tetragonal TaRhCoZn in #119 (at p = 5 GPa) was studied in MACE-MPA-0 (machine-learned potential) (remark: without LO-TO splitting), where its highest Γ-point phonon frequency equals 231 cm⁻¹.
Within r²SCAN, zinc-blende CdTe in F-43m (+3.38% shear strain between [001] and [110]) (remark: without LO-TO splitting) is found to have a highest Γ-point phonon frequency of 137 cm⁻¹. In experiments on unstrained CdTe (F-43m), the highest zone-centre phonon is 141 cm⁻¹ (Raman scattering).
orthorhombic Bi2SO6 in #68 was studied in r2SCAN+D4 (remark: without LO-TO splitting), where its highest Γ-point phonon frequency equals 1130 cm⁻¹.
ZnGa2O4 in Cmcm was studied in GGA-PBEsol (remark: without LO-TO splitting), where its highest Γ-point phonon frequency equals 650 cm⁻¹. In experiments on ZnGa2O4 (Fd-3m), the highest zone-centre phonon is 706 cm⁻¹ (powder, Raman).
Within GGA-PBEsol, tetragonal NaScO2 in #122 (remark: without LO-TO splitting) is found to have a highest Γ-point phonon frequency of 677 cm⁻¹.
CsSiS3 in P-1 (on the lattice of CsSiSe3) was studied in HSE (remark: without LO-TO splitting), where its highest Γ-point phonon frequency equals 661 cm⁻¹.
Within LDA, rhombohedral GeAs2Te4 in #166 (+1.2% biaxial strain parallel to (0001)) (remark: without LO-TO splitting) is found to have a highest Γ-point phonon frequency of 193 cm⁻¹.
Within r²SCAN, orthorhombic CdZn2S2Se in #36 (remark: without LO-TO splitting) is found to have a highest Γ-point phonon frequency of 323 cm⁻¹.
Within HSE, tetragonal ZrAgAu in #107 (in the TiAgAu lattice) (remark: without LO-TO splitting) is found to have a highest Γ-point phonon frequency of 225 cm⁻¹.
hexagonal YZrCu2In2 in #187 was studied in r²SCAN (remark: without LO-TO splitting), where its highest Γ-point phonon frequency equals 201 cm⁻¹.
rhombohedral ordered Ga0.5Al0.5P in #160 (+1.5% biaxial strain parallel to (0001)) was studied in GGA-PBEsol (remark: without LO-TO splitting), where its highest Γ-point phonon frequency equals 426 cm⁻¹.
Within PET-MAD-S 1.6 (machine-learned potential), orthorhombic FrNiH in #63 (in the FrPdH lattice) (remark: without LO-TO splitting) is found to have a highest Γ-point phonon frequency of 1587 cm⁻¹.